Task: estimate the PBEsol result for KO₃Br (R3m).
Answer: volume 16.6 Å³ per atom
Experimentally, KO3Br (R3m) has a volume of 16.95 Å³/atom (diffraction).

Task: estimate the PBEsol result for BaYbLuNiO₅ (Imm2) (remark: doubtful: the pseudopotential, basis or grid may have caused an error).
Answer: volume 12.8 Å³ per atom

Task: estimate the MACE-MPA-0 (machine-learned potential) result for Nb₂PtAl₃ (P6₃/mmc).
Answer: volume 15.9 Å³ per atom

Q: What does r²SCAN+rVV10 give for V4NiPd2 (Cmmm)?
A: The volume is 13.4 Å³ per atom.

Task: estimate the rVV10 result for TaW2S3Se3 (Cm).
Answer: volume 20.2 Å³ per atom

Q: What does PBEsol give for Pt₈AgAu (P2/m)?
A: The volume is 15.3 Å³ per atom.

Task: estimate the MACE-MPA-0+D3(BJ) (machine-learned potential) result for Sc₆TeO₁₂ (R3̄).
Answer: volume 11.5 Å³ per atom

Q: What does r2SCAN give for MgZn2N2 (P-3m1)?
A: The volume is 10.9 Å³ per atom.

Task: estimate the r2SCAN result for Cs₆Sn₂BiSb₅ (P1).
Answer: volume 46.0 Å³ per atom

Task: estimate the BEEF-vdW result for Zr₃Ir (Pm3̄n).
Answer: volume 20.0 Å³ per atom
Experiment gives Zr3Ir (I-42m) a volume of 20.59 Å³/atom (diffraction).

Task: estimate the SevenNet-l3i5 (machine-learned potential) result for Sr2LaFe3O9 (P-3m1).
Answer: volume 12.0 Å³ per atom

Task: estimate the PBEsol result for LiTl₂TiCl₆ (R3̄).
Answer: volume 23.3 Å³ per atom